Computed values

crystal & symmetry & case & experimental value & theory & remark & result \\
\hline
OsThH6 & R-3m & under 4 GPa pressure & - & PBEsol & without LO-TO splitting & highest phonon wavenumber at q = 0 (without LO–TO splitting) 2069 cm^-1 \\
ZnMgSe2 & I-42d & - & - & BEEF-vdW & - & electron effective mass 0.16 m_0 \\
Sn2Mg2Sr & I4/mmm & - & - & rev-vdW-DF2 & - & electronic density of states near the Fermi level (within about 0.2 eV) 0.385 states/eV per atom \\
Ga4BAs5 & R3m & uniaxial strain ∥ [11-20]: -1% & - & PBE0 & - & volume 20.9 Å^3/atom \\
InCu2 & Cmcm & - & - & r²SCAN+D3(BJ)-ATM & - & electronic density of states near the Fermi level (within about 0.2 eV) 0.268 states/eV per atom \\
SnPb2Se2Te & P-3m1 & under biaxial strain of +1.5% in the (10-10) plane & - & TM & - & computed electronic band gap 0.00 eV \\
Cd2HgZnTe4 & P3m1 & - & - & PBEsol & - & G_VRH 15.11 GPa; isotropic Young's modulus in the Voigt–Reuss–Hill (VRH) scheme 40.55 GPa; elastic modulus C11 62.75 GPa; elastic modulus C12 34.02 GPa; elastic modulus C13 28.19 GPa \\
Cu3CsS2 & P-3m1 & - & - & PBEsol & - & frequency of the lowest Γ-point optical mode (negative values denote imaginary frequencies) 59.66 cm^-1; orientationally averaged electronic relative permittivity εr,∞ 5.374; mean κ_lat (T = 300 K) 1.361 W/(m·K); lattice contribution to the thermal conductivity normal to the c axis at 300 K 1.580 W/(m·K); κL along the c axis at 300 K 0.923 W/(m·K); average κL at 300 K (isotopically pure) 1.365 W/(m·K) \\
Mg4RbSb3 & P4/mmm & - & - & WC & - & enthalpy of formation -0.50 eV atom⁻¹ \\
KBeP & P63/mmc & - & - & r²SCAN & - & enthalpy of formation -0.56 eV atom⁻¹ \\
La2Mn2O3S2 & I4/mmm & on the lattice of La2Fe2O3S2 & - & PBEsol & - & frequency of the lowest Γ-point optical mode (negative values denote imaginary frequencies) 75.58 cm^-1 \\
Zn3Cd2S3Te2 & R3m & - & - & PBEsol & doubtful: two programs disagree under PBEsol & κL along the c axis at 300 K 1.605 W/(m·K) \\
BiRhSe & P213 & under 10 GPa pressure & - & HSE06 & - & computed electronic band gap 0.78 eV \\
half-Heusler CaLiP & - & - & - & PET-OMAD-S (machine-learned potential) & without LO-TO splitting & highest phonon wavenumber at q = 0 (without LO–TO splitting) 283 cm^-1 \\
Cu7Si & Fm-3m & +1% [110] uniaxial strain, lateral dimensions fixed & - & GFN1-xTB (tight binding) & without LO-TO splitting & highest phonon wavenumber at q = 0 (without LO–TO splitting) 162 cm^-1 \\
InAg2SrGe & Imm2 & - & - & PBEsol & - & ΘD (elastic) 221.5 K \\
AlCuNiNb & P63mc & - & - & PBEsol & - & compression modulus 181 GPa \\
Cu2Mo & Cmcm & at the lattice parameters of TiCu2 & - & HSEsol & - & electronic density of states near the Fermi level (within about 0.4 eV) 0.580 states/eV per atom \\
TiFeNaS4 & Cm & under 2.5 GPa pressure & - & HSE06 & - & highest spin moment of any atom 1.231 Bohr magnetons \\
Ca2LiSbO & P4/mmm & - & - & PBEsol & - & compression modulus 61 GPa \\
Sn3O4 & P21/c & - & - & r²SCAN+rVV10 & - & a-axis length 8.145 Å; length of lattice vector b 4.844 Å; lattice parameter c 5.751 Å; theoretical density 6.171 g/cc; mean nearest-neighbor separation 2.066 Å; lattice angle β of the conventional cell 94.87 deg \\
Pd3Fe2Mn & P4/mmm & at the lattice parameters of MnFe2Co3 & - & r²SCAN & - & computed electronic band gap 0.00 eV \\
ZnCu2I4 & I-42m & +2% [100] uniaxial strain, lateral dimensions fixed & ZnCu2I4 (I-42m): band gap = 3.1 eV (film, optical absorption) & r²SCAN+D3(BJ)-ATM & - & computed direct gap Eg,dir 2.137 eV \\
HfSc2Te4 & Cmmm & under biaxial strain of -1% in the (001) plane & - & SevenNet-0 (machine-learned potential) & - & volume 27.6 Å^3/atom \\